- Pd5CdSe (space group P4/mmm, #123): r²SCAN+rVV10 formation energy per atom -0.33 eV atom⁻¹
- Mn2SeTe (space group P2/m): PBE formation energy per atom -0.16 eV atom⁻¹
- ZrWTi2C4 (space group R-3m, #166), biaxial ε_∥ = +3%, (0001) plane: PBEsol volume 11.1 A^3/atom
- CaFeOS (space group Cmc21), -0.5% biaxial strain in the (001) plane: PBE first-shell O bond distance (max.) 1.881 Å, ε_⊥ (normal to the (001) plane) 0.576 %
- Sn3GeO8 (space group C2/m, #12), -0.8% uniaxial strain parallel to [010]: PBE electron effective mass 0.18 m_e
- HfTa3Nb2N6 (space group P3m1, #156): PBEsol formation energy per atom -1.23 eV atom⁻¹
- CdZnSSe (space group Pmm2), +2% biaxial strain in the (010) plane, other dimensions held: PBE computed smallest direct gap 0.807 eV [experimental value: Cd0.5Zn0.5S0.5Se0.5 (wurtzite, P63mc): band gap = 2.43 eV (film, 300 K, optical transmission)]
- Sn6Pb2SSe5Te2 (space group Pm, #6): r²SCAN density 6.334 g/cm3, mean NN distance 2.759 Å, a-axis lattice constant 9.325 Å, cell parameter along the b axis 4.248 Å, unit cell dimension c 12.83 Å, ∠(a, c) of the conventional cell 111.1 °
- Ni4SiGe3 (space group Pm, #6), biaxial ε_∥ = -0.8%, (100) plane: r²SCAN mean density of states in a window of roughly ±0.2 eV centred on E_F 0.272 states/eV per atom
- In4PAsSb2 (space group P3m1, #156): PBEsol bulk modulus K 49 GPa
- Mg2Ti3O8 (space group P63mc), -0.75% uniaxial strain along [0001]: SevenNet-l3i5 (machine-learned potential) elastic strain energy 0.275 meV/atom, uniaxial stress σ (positive in tension) -1.036 GPa
- W2Mo2Se7Te (space group Pm, #6): LDA computed smallest direct gap 0.888 eV